DFT results

Task: estimate the DFT-LDA result for D022 VNi3 (at p = 6 GPa).
Answer: density of states within about 0.2 eV of the Fermi energy 0.628 states/eV per atom and average Fermi velocity 2.866 10⁵ m/s

Q: What does SCAN give for ordered Ge0.25Si0.75 (space group R3m)?
A: The lowest zone-centre optic mode frequency (negative when imaginary) is 87.58 cm^-1.

Q: What does optB88-vdW give for Cl3 Hg1 K1 (space group Pm-3m) (remark: doubtful)?
A: The density of states within about 0.2 eV of the Fermi energy is 0.031 states/eV per atom.

Q: What does HSE06@PBE give for SnGe2Si3N8 (space group Pm) (-1% uniaxial strain along [001])?
A: The calculated energy gap is 3.81 eV.

Q: What does PBE+D3 give for Li2 N2 O3 S3 (space group C2) (-1% strain applied along the [100] axis)?
A: The strain energy per atom is 0.262 meV per atom and the axial stress under uniaxial loading (tensile positive) is -0.603 GPa.

Q: What does GGA-PBE give for Mn1 Nd2 O4 (space group I4/mmm)?
A: The density is 7.002 g/cm3, the average nearest-neighbor distance is 2.164 angstrom, the a is 3.918 angstrom, the lattice parameter c is 12.59 angstrom and the ⟨d⟩ from the Mn site to its 4 NNs is 1.959 angstrom.

Q: What does revPBE give for Br1 Cs1 I2 Sn1 (space group P4/mmm) (remark: without LO-TO splitting)?
A: The highest optical phonon frequency at Γ is 38 cm^-1.

Q: What does HSE give for Mg1 O5 Ti1 Zr1 (space group Amm2) (shear strain of +4.5% between the [100] and [010] directions)?
A: The calculated E_g (direct) is 4.791 eV.

Q: What does SevenNet-l3i5 (machine-learned potential) give for Ga (space group Cmce)?
A: The lowest zone-centre optic mode frequency (negative when imaginary) is 49.15 cm^-1.

Q: What does GGA-PBEsol give for Si3 Ti1 V1 Zr1 (space group Amm2)?
A: The E_f is -0.63 eV/atom.

Task: estimate the HSE06@PBE result for zinc-blende cadmium(II) telluride (space group F-43m) (+1.5% (001) biaxial strain, out-of-plane dimension fixed).
Answer: calculated energy gap 1.22 eV
Experimentally, unstrained CdTe (zinc blende, F-43m) has a band gap of 1.5 eV.

Q: What does PBE+D3(BJ) give for 3R-MoSSe (space group R3m) (+2% uniaxial strain along [11-20])?
A: The reciprocal of the direction-averaged inverse hole effective mass is 0.717 m₀, the strain energy per atom is 4.013 meV per atom and the axial stress under uniaxial loading (tensile positive) is 3.551 GPa.

Task: estimate the PBE+D3(BJ) result for 2H-tungsten(IV) selenide (+3% strain applied along the [11-20] axis).
Answer: lowest zone-centre optic mode frequency (negative when imaginary) 24.55 cm^-1

Task: estimate the PBEsol0 result for 4H-SiC (space group P63mc).
Answer: calculated energy gap 3.86 eV
In experiments on it, the band gap is 3.26 eV (4H polytype).

Q: What does PBE0 give for Ge3Si5 (space group Pmm2) (+1% biaxial strain in the (001) plane) (remark: doubtful: the step to a band edge, which was taken from another method's bands, may not hold here)?
A: The calculated energy gap is 1.51 eV.

Task: estimate the GGA-PBE result for Cu2NiIn (space group F-43m) (at 10 GPa).
Answer: density of states within about 0.2 eV of the Fermi energy 0.403 states/eV per atom and average Fermi velocity 8.502 10⁵ m/s

Q: What does PET-OMat-S (machine-learned potential) give for Cd3 Hg3 Se1 Te5 (space group Cm)?
A: The atomic volume is 35.6 Å³ per atom.

Q: What does GGA-PBE give for MnCu7As4 (space group Amm2)?
A: The magnetic moment is 0.27 μB per atom.

Task: estimate the GGA-PBEsol result for CdHg3SeTe3 (space group Pmm2).
Answer: density 7.400 g/cm3, average nearest-neighbor distance 2.742 angstrom, a 4.539 angstrom, unit-cell edge length b 9.082 angstrom, lattice parameter c 6.401 angstrom and ⟨d⟩ from the Hg site to its 4 NNs 2.790 angstrom

Task: estimate the LAK result for delta-tungsten mononitride (space group P-6m2).
Answer: atomic volume 10.5 Å³ per atom
Measurements on it find a volume of 10.23 Å³/atom (diffraction).

Q: What does DFT-LDA give for Cl1 Cs4 F2 I1 (space group P4/mbm)?
A: The calculated energy gap is 3.70 eV.

Q: What does HSE06@PBE give for ZnO (space group P42/mnm)?
A: The calculated E_g (direct) is 2.572 eV.
In the lab, ZnO (wurtzite, P63mc) shows a band gap of 3.37 eV.

Task: estimate the MACE-MPA-0 (machine-learned potential) result for ordered Ir2Si0.5Ge0.5 (space group P-6m2).
Answer: atomic volume 14.2 Å³ per atom

Q: What does GGA-PBE give for MnSO4 (space group Cmcm) (-0.75% biaxial strain in the (100) plane)?
A: The maximum distance from S to its first-shell neighbors is 1.512 angstrom and the lattice strain perpendicular to the (100) planes is 0.474 %.